LDA run on Mo2F5 (C2/c, #15), cell parameters taken from Cr2F5 (remark: doubtful) finished: electronic density of states near the Fermi level (within about 0.4 eV) = 0.823 states/eV per atom, maximum spin magnetic moment on a single atom = 1.645 μB
PBE run on HfMn6Sn6 (P6/mmm, #191), +0.75% (0001) biaxial strain finished: electronic density of states near the Fermi level (within about 0.4 eV) = 0.564 states/eV per atom, degree of spin polarisation around E_F = -4.66 %, maximum spin magnetic moment on a single atom = 2.370 μB, E(ε) − E(0) = 1.526 meV/atom, avg. in-plane stress (+ = tension) = 1.986 GPa; vs experimental value: unstrained HfMn6Sn6 (P6/mmm): ordered moment = 2.18 μB (powder, for Mn, 2 K, neutron diffraction)
LDA run on Heusler LiAg2Sn (remark: doubtful) finished: electronic density of states near the Fermi level (within about 0.4 eV) = 0.238 states/eV per atom
WC run on Cd2Re2O7 (Fd-3m, #227) finished: electronic density of states near the Fermi level (within about 0.4 eV) = 0.588 states/eV per atom, degree of spin polarisation around E_F = -4.10 %, maximum spin magnetic moment on a single atom = 0.257 μB